First-principles data

Compound	Space group	Method	Volume by the RPA [Å³ per atom]	experimental value
Mg3(BO3)2	Pnnm	the RPA on the volume (on r2SCAN's orbitals)	9.27	volume = 9.29 Å³/atom (diffraction)
orthorhombic HfNiH3	#63	the RPA on the volume (on r2SCAN's orbitals)	7.65	-
berlinite-type boron orthophosphate	-	the RPA on the volume (on r2SCAN's orbitals)	9.42	volume = 9.48 Å³/atom (diffraction)
PuNi3-type ThFe3	#166	the RPA on the volume (on r2SCAN's orbitals)	16.72	volume = 16.27 Å³/atom (diffraction)
orthorhombic ScNiH3	#63	the RPA on the volume (on r2SCAN's orbitals)	7.93	-